Calculated properties

| Formula | Space group | System | Method | Remark | Result | experiment |
|---|---|---|---|---|---|---|
| LaSe | - | (110) film, about 8 Å thick, with Lu for the outermost La | r2SCAN+SOC | - | DOS near E_F (about ±0.2 eV) 0.591 states/eV per atom | - |
| bcc Fe | Im-3m | (110) surface, 8.0 Å film | DFT-PBE | - | DOS near E_F (about ±0.2 eV) 1.076 states/eV per atom; highest spin magnetic moment among all atomic sites 2.654 Bohr magnetons | - |
| iridium monosilicide | - | (100) slab, ~8 Å thick, outermost Si replaced by Cu | DFT-r2SCAN | - | DOS near E_F (about ±0.2 eV) 0.560 states/eV per atom | - |
| AgCuNiSn | F-43m | (110) surface, 8.9 Å film | DFT (LDA) | - | DOS near E_F (about ±0.2 eV) 0.456 states/eV per atom | - |
| tetragonal FeMnTiV(110) slab | No. 99 | slab thickness = 8.1 Å | DFT-PBE | doubtful | DOS near E_F (about ±0.2 eV) 1.009 states/eV per atom | - |
| SnGe5 | P3m1 | - | DFT-r2SCAN | - | DOS near E_F (about ±0.2 eV) 0.037 states/eV per atom | - |
| monoclinic Pt3S2Se4(010) slab | No. 8 | slab thickness = 5.6 Å | DFT-PBE | doubtful | DOS near E_F (about ±0.2 eV) 0.340 states/eV per atom | - |
| rutile iridium oxide(100) slab | - | slab thickness = 6.7 Å | DFT-PBEsol | - | DOS near E_F (about ±0.2 eV) 0.781 states/eV per atom | - |
| tetragonal AsSiTa(100) slab | No. 129 | slab thickness = 7.0 Å | DFT-PBE | - | DOS near E_F (about ±0.2 eV) 0.643 states/eV per atom | - |
| orthorhombic NbP3Ta2(010) slab | No. 38 | slab thickness = 9.9 Å | DFT-r2SCAN | doubtful: the cells may differ in a second way, such as a distortion that only some of them made, so their differences needn't come from the stated change | DOS near E_F (about ±0.2 eV) 0.465 states/eV per atom | - |
| hexagonal FeNi | No. 187 | - | DFT-PBE | - | DOS near E_F (about ±0.2 eV) 0.809 states/eV per atom; average v_F 3.453 10⁵ m/s; electron spin polarization in an energy window around E_F -53.84 %; highest spin magnetic moment among all atomic sites 2.444 Bohr magnetons | FeNi (alloy, Fm-3m): ordered moment 2.6 μB (for Fe, neutron diffuse scattering) |
| TiPtSiGe | Pmn21 | - | WC | - | DOS near E_F (about ±0.2 eV) 0.406 states/eV per atom | - |
| ThCr2Si2-type Ba122(100) slab | - | slab thickness = 11.7 Å | DFT-PBEsol | doubtful | DOS near E_F (about ±0.2 eV) 1.144 states/eV per atom | - |
| Cu | Fm-3m | (110) surface, 7.6 Å film | revPBE | doubtful | DOS near E_F (about ±0.2 eV) 0.405 states/eV per atom | - |
| IrPdGe2 | Pmc21 | (010) surface, 6.2 Å film | DFT-r2SCAN | - | DOS near E_F (about ±0.2 eV) 0.288 states/eV per atom | - |
| alpha-zirconium monosilicide | - | - | DFT-PBE | - | DOS near E_F (about ±0.2 eV) 0.276 states/eV per atom | - |
| MoSi2-type CuHf2(110) slab | No. 139 | slab thickness = 4.4 Å | r2SCAN+rVV10 | - | DOS near E_F (about ±0.2 eV) 1.233 states/eV per atom | - |
| sudovikovite (platinum diselenide) | - | - | r2SCAN+D3(BJ) | - | DOS near E_F (about ±0.2 eV) 0.160 states/eV per atom; average v_F 3.408 10⁵ m/s | - |
| Zr2N | P42/mnm | (001) surface, 8.2 Å film | DFT-PBEsol | - | DOS near E_F (about ±0.2 eV) 0.875 states/eV per atom | - |
| cubic Ag2GaLi | No. 225 | - | LDA (VWN) | - | DOS near E_F (about ±0.2 eV) 0.281 states/eV per atom; average v_F 11.77 10⁵ m/s | - |
| Ta | Im-3m | (110) surface, 9.3 Å film | WC | - | DOS near E_F (about ±0.2 eV) 1.275 states/eV per atom | - |
| rhombohedral Ga4Li2PtRh | No. 166 | - | DFT-PBE | - | DOS near E_F (about ±0.2 eV) 0.330 states/eV per atom | - |
| FeB-type HfSi | Pnma | - | rev-vdW-DF2 | - | DOS near E_F (about ±0.2 eV) 0.215 states/eV per atom | - |
| B20 nickel monosilicide(001) slab | No. 198 | slab thickness = 9.0 Å | DFT (LDA) | - | DOS near E_F (about ±0.2 eV) 0.340 states/eV per atom | - |
| monoclinic Al6NbTi(010) slab | No. 12 | slab thickness = 9.6 Å | DFT-PBE | - | DOS near E_F (about ±0.2 eV) 0.616 states/eV per atom | - |
| Y2AlSnGe2 | C2/m | (100) surface, 10.4 Å film | AM05 | - | DOS near E_F (about ±0.2 eV) 0.471 states/eV per atom | - |
| monoclinic pentascandium octachloride | No. 12 | two-dimensional structure, N = 2 layers | PBE+D3(BJ) | - | DOS near E_F (about ±0.2 eV) 0.427 states/eV per atom | - |
| 1T-palladium ditelluride(10-10) slab | - | slab thickness = 7.0 Å | DFT (LDA) | - | DOS near E_F (about ±0.2 eV) 0.256 states/eV per atom | - |
| trigonal niobium disulfide | No. 164 | two-dimensional structure, 1-layer | vdW-DF | - | DOS near E_F (about ±0.2 eV) 0.690 states/eV per atom | - |
| cubic Ga3Lu | No. 221 | - | DFT (LDA) | - | DOS near E_F (about ±0.2 eV) 0.382 states/eV per atom; average v_F 8.006 10⁵ m/s | - |
| rhombohedral C2TiZr | No. 166 | - | DFT-r2SCAN | - | DOS near E_F (about ±0.2 eV) 0.132 states/eV per atom | - |
| tetragonal tungsten disilicide(001) slab | No. 139 | slab thickness = 7.8 Å | r2SCAN+SOC | - | DOS near E_F (about ±0.2 eV) 0.489 states/eV per atom | - |